Simulation summary

Crystal & Space group & System & Method & Remark & Result & measured \\
\hline
SbPbPCl & - & two-dimensional (2D) nanosheet & RPBE & doubtful & electronic density of states near the Fermi level (within about 0.2 eV) 0.304 states/eV per atom & - \\
Mn2GeB & Pmn21 & - & LDA & - & magnetic moment per atom 0.67 Bohr magnetons per atom & - \\
cadmium(II) telluride & - & -2.4% (001) biaxial strain & PBE & - & softest optical mode frequency at q = 0 (negative if unstable) 133.7 cm⁻¹ & - \\
AgCuPdAl & F-43m & fixed AgCuPdSn cell & PBEsol & - & incompressibility 78 GPa & - \\
AlBN2 & P3m1 & -3% (0001) biaxial strain & PBE & - & lattice parameter a 2.774 angstrom; c-axis length 9.471 angstrom; density ρ 3.462 g/cm³; avg. NN distance rNN 1.650 angstrom; min. N–1NN distance 1.524 angstrom; distance from nitrogen to the furthest atom in its first coordination sphere 1.900 angstrom & - \\
Sc2Ge2Te5 & P-3m1 & - & PBE & - & orientationally averaged effective hole mass (harmonic average) 0.643 m_0 & - \\
NbCrP8 & C2 & - & PBEsol & - & volume 15.8 A^3/atom & - \\
GeSi5 & C2/m & +2% axial strain along [010] at fixed cross-section & PBEsol & - & avg. NN distance rNN 2.367 angstrom; min. Si–1NN distance 2.353 angstrom; distance from silicon to the furthest atom in its first coordination sphere 2.417 angstrom & - \\
TaWMo2 & P2/m & -1% biaxial strain in the (001) plane & PET-OMAD-S (machine-learned potential) & - & elastic strain energy 3.291 meV atom⁻¹; ⟨σ∥⟩ (tension positive) -3.354 GPa & - \\
GeSiO4 & P1 & C2 order with 75% unlike pairs & PBE & - & volume 16.2 A^3/atom & - \\
2H-tungsten(IV) selenide & P63/mmc & - & LDA & without LO-TO splitting & highest phonon wavenumber at q = 0 (without LO–TO splitting) 310 cm⁻¹ & highest zone-centre phonon = 310 cm⁻¹ (resonant Raman scattering) \\
Fe4Nb4Si7 & I4/mmm & - & PBE & - & maximum local spin moment 0.640 μB & - \\
ordered Ga0.5In0.5N & P3m1 & - & optB88-vdW & - & volume 14.1 A^3/atom & - \\
YbMg2Sb2 & P-3m1 & - & r²SCAN & - & volume 28.0 A^3/atom & volume = 28.24 Å³/atom (diffraction) \\
vanadium trifluoride oxide & Pnc2 & under biaxial strain of +1.5% in the (100) plane, other dimensions fixed & PBE+D3(BJ) & doubtful & CBM effective mass 5.49 m_0 & - \\
CuS & P42/mmc & - & PBE+D4 & - & electronic density of states near the Fermi level (within about 0.2 eV) 0.389 states/eV per atom; Fermi-surface average of vF 6.209 10⁵ m/s & - \\
W2MoSi6 & C222 & +1.5% biaxial strain in the (100) plane & PET-OMAD-S (machine-learned potential) & - & elastic strain energy 8.362 meV atom⁻¹; ⟨σ∥⟩ (tension positive) 6.490 GPa & - \\
Ta5NbC6 & P-6 & external pressure of 6 GPa & PBE & - & lattice parameter a 5.256 angstrom; c-axis length 6.009 angstrom; density ρ 12.36 g/cm³; avg. NN distance rNN 2.158 angstrom; min. Nb–1NN distance 2.201 angstrom; distance from niobium to the furthest atom in its first coordination sphere 2.201 angstrom & - \\
NbMo2N3 & P-6m2 & - & r²SCAN & - & density ρ 8.806 g/cm³; avg. NN distance rNN 2.190 angstrom; lattice parameter a 2.877 angstrom; c-axis length 17.19 angstrom & - \\
ordered Mg0.5Zn0.5O & P4mm & - & MACE-MPA-0 (machine-learned potential) & - & volume 9.9 A^3/atom & - \\
rock-salt SrS & Fm-3m & - & LDA & - & Hill shear modulus 36.71 GPa; Hill-averaged Young's modulus 91.03 GPa; second-order elastic constant C11 136.4 GPa; second-order elastic constant C12 19.28 GPa; second-order elastic constant C44 26.60 GPa & - \\
FeLi3 & Pm-3m & - & PBE & - & calculated Eg 0.00 eV & - \\
zinc-blende ZnS & F-43m & +2% (001) biaxial strain & PBEsol & - & static εr 9.2 & unstrained ZnS (sphalerite, F-43m): static permittivity = 8 \\
ordered NaBr0.75Cl0.25 & Pm-3m & external pressure of 0.5 GPa & PBEsol & - & softest optical mode frequency at q = 0 (negative if unstable) 53.96 cm⁻¹; average electronic part of the relative permittivity 2.864; mean long-wavelength refractive index 1.692; linear birefringence (e-ray index minus o-ray index) 0.000 & - \\
Y2CoAgBi2 & R3m & -1% (0001) biaxial strain & PBEsol & - & elastic strain energy 2.228 meV atom⁻¹; ⟨σ∥⟩ (tension positive) -1.503 GPa & - \\
ordered LuSc0.5In0.5N2 & I-4m2 & - & PET-MAD-S 1.6+D3(BJ) (machine-learned potential) & - & Hill shear modulus 139.3 GPa; Hill-averaged Young's modulus 332.9 GPa; second-order elastic constant C11 368.0 GPa; second-order elastic constant C12 81.08 GPa; second-order elastic constant C13 98.39 GPa; second-order elastic constant C33 345.1 GPa & - \\
aurous chloride & - & two-dimensional (2D) nanosheet & PBE & doubtful & avg. NN distance rNN 2.364 angstrom; vertical distance between the top and bottom atoms 3.596 angstrom; lattice parameter a 6.142 angstrom; unit cell dimension b 6.209 angstrom; mean Cl-site bond distance (CN = 2) 2.364 angstrom & - \\
ordered Ba0.5Sr0.5TiSe3 & P4/mmm & external pressure of 8 GPa & r²SCAN & doubtful & electronic density of states near the Fermi level (within about 0.2 eV) 0.253 states/eV per atom & - \\
GeTi3O8 & R3m & +1.2% (0001) biaxial strain & PBEsol & doubtful & orientationally averaged effective hole mass (harmonic average) 1.542 m_0 & - \\
ordered Hf0.75Zr0.25O2 & I-42m & - & SevenNet-0 (machine-learned potential) & - & E_form -3.49 eV per atom & - \\
ordered Sc0.5In0.5N & C2/m & +3% (001) biaxial strain & PET-MAD-S 1.6+D3(BJ) (machine-learned potential) & - & volume 12.3 A^3/atom & - \\
ordered GeZr0.5Ti0.5O3 & Pmm2 & - & r²SCAN & doubtful & orientationally averaged effective hole mass (harmonic average) 0.679 m_0 & - \\